Simulation summary

[DFT (PBEsol)] Sc5Pt4Ga (space group P4/mmm), (110) surface, 7.0 Å film (remark: doubtful): DOS within ~0.2 eV of E_F = 0.637 states/eV per atom
[rVV10] Bi3SbS3Te3 (space group Cm), phosphorus incorporated on the sulfur sublattice (PS) (next to 3 Bi), 1 of 9 replaced: lattice parameter a = 7.329 Å, unit-cell edge length b = 4.232 Å, c-axis length = 19.82 Å, average bond length at the dopant site (3 nearest neighbors) = 2.781 Å, ΔV/V (per-atom volumes) = -0.691 %
[DFT (LDA)] Ni3Si4 (space group C2/m), (010) surface, 3.6 Å film (remark: doubtful: it includes the strain energy of another functional's geometry): E_surf = 1.8 J/m2
[r2SCAN+D3(BJ)] Ta2WTeS5 (space group Cm): formation energy per atom = -1.0 eV/atom
[DFT (r2SCAN)] Ta6NbWC8 (space group Immm): lattice parameter a = 6.300 Å, unit-cell edge length b = 6.304 Å, c-axis length = 8.915 Å
[HSE12s] Sc6PtTe2 (space group P31m): DOS within ~0.4 eV of E_F = 0.800 states/eV per atom
[DFT (PBEsol)] Zr4CuC2N (11-20) (space group R-3m), 4.9 Å thick film: E_vac − E_F = 3.2 eV
[DFT (r2SCAN)] HfTi2Ge2 (space group P4/mbm), (100) surface, 10.4 Å film: E_vac − E_F = 4.0 eV
[sX-LDA] BeZnS2 (space group Pmn21) (remark: doubtful): directionally averaged hole effective mass (harmonic mean) = 0.735 mₑ
[hybrid DFT (HSE06)] SrRuTeO6 (space group P312), nitrogen incorporated on the oxygen sublattice (NO), 1 of 18 replaced: theoretical max. energy gap near E_F = 1.734 eV, theoretical highest occupied to lowest unoccupied eigenvalue gap = 1.734 eV, total spin magnetic moment of the cell = 5 Bohr magnetons, largest single-site spin moment (m_max) = 1.331 Bohr magnetons
[DFT (PBEsol)] zirconium diiodide (ZrI2), neutral iodine-site vacancy (VI) (site 1 of 2) in a sheet, periodic cell with 36 atoms: total spin magnetic moment of the cell = 1 Bohr magnetons, largest single-site spin moment (m_max) = 0.237 Bohr magnetons
[DFT (PBEsol)] AmI2 (space group P21/c): lattice parameter a = 7.236 Å, unit-cell edge length b = 8.057 Å, c-axis length = 7.690 Å, ρ_calc = 7.425 g/cm³, average nearest-neighbor distance ⟨d_NN⟩ = 3.197 Å, conventional unit cell angle β = 97.56 deg; vs measured: a = 7.677, b = 8.311, c = 7.925 Å (diffraction, on the paper's own axes), density 6.6 g/cm³ (EuI2 type)
[DFT (PBEsol)] TiNb2C2 (110) (space group C2/c), 8.9 Å thick film: E_surf = 3.4 J/m2
[DFT (PBEsol)] NiAl5 (10-10) (space group P-3m1), 7.3 Å thick film: theoretical band gap E_g = 0.0 eV
[hybrid DFT (HSE06)] Hf2S3 (space group C2/m), (010) surface, 10.6 Å film: DOS within ~0.2 eV of E_F = 0.355 states/eV per atom
[DFT (LDA)] ordered Hg0.4Zn0.6Te (010) (space group Cm), 8.8 Å thick film: ionization energy = 5.2 eV
[BEEF-vdW] InGa3As4 (space group Pm), Te substituting for As (site 3 of 4), 1 in 16: theoretical highest occupied to lowest unoccupied eigenvalue gap = 0.000 eV
[DFT (r2SCAN)] CdZn5SSe5 (space group P3m1), neutral selenium-site vacancy (VSe) (site 5 of 5), periodic cell with 36 atoms: mean radial displacement of the defect's first coordination shell (positive outward) = -0.287 Å, maximum host-atom displacement = 0.909 Å
[hybrid DFT (HSE06)] La6CuSe5 (space group C2/m), (010) surface, 19.1 Å film (remark: doubtful: it includes the strain energy of another functional's geometry): E_surf = 0.9 J/m2
[DFT (r2SCAN)] LaPd2GaGe (100) (space group P4/nmm), 8.6 Å thick film: E_vac − E_F = 3.9 eV
[WC] In2TeS4 (100) (space group I4/m), 14.5 Å thick film: ionization energy = 5.9 eV
[DFT (PBEsol)] Fe2Te3Se (space group Pm), Mn substituting for Fe (next to 2 Se and 4 Te), 1 in 8: DOS within ~0.4 eV of E_F = 0.382 states/eV per atom, spin polarisation near the Fermi level = -16.22 %, total spin magnetic moment of the cell = 0.913 Bohr magnetons, largest single-site spin moment (m_max) = 1.268 Bohr magnetons
[DFT (r2SCAN)] In6P5As (space group C2): formation energy per atom = -0.4 eV/atom
[vdW-DF] Ag12InSn3 (space group P4/mmm), neutral silver-site vacancy (VAg) (site 3 of 5), periodic cell with 32 atoms: DOS within ~0.4 eV of E_F = 0.342 states/eV per atom